crystal; symmetry; case; functional; calculated electronic band gap [eV]; experiment
zircon-type LuPO4; I41/amd; -1.5% uniaxial strain along [001]; sX-LDA; 7.84; unstrained LuPO4 (I41/amd): optical gap = 8.6 eV (host exciton creation energy)